First-principles data

compound	symmetry	system	method	remark	result	lab value
Eu9MgB20O41S2	P63/m	-	DFT-PBEsol	-	spin contribution to the Eu magnetic moment 6.32 μB	-
SnCdTl₂Se₄	I-42m, No. 121	-	r²SCANh	-	mean atomic volume 28.8 A^3/atom	-
CdNa₂Ge₂S₆	Cc, No. 9	on the r2SCAN structure	HLE17	-	calculated minimum direct band gap 2.82 eV	-
AuTeI	P21/c	-	vdW-DF2	-	formation energy from the elements -0.14 eV per atom	-
hcp cobalt	P6₃/mmc, No. 194	-	PBEsol, at 300 K with vibrations, on the crystal relaxed again in that	-	mean atomic volume 10.5 A^3/atom	volume = 11.08 Å³/atom (diffraction)
CuAs₂O₄ (copper(II) metaarsenite)	P4₂/mbc, No. 135	-	HSE06+D3, on the crystal relaxed again in that	relaxed again to a volume 8% smaller than its ground state's	c33 176 GPa; c44 19.2 GPa; c66 31.4 GPa	-
orthorhombic calcium metagermanate perovskite	-	-	BEEF-vdW	-	calculated VBM–CBM gap 1.99 eV	-
Heusler TiCo₂Si	-	-	rVV10	-	unit-cell parameter a 5.770 Å	a = 5.77 Å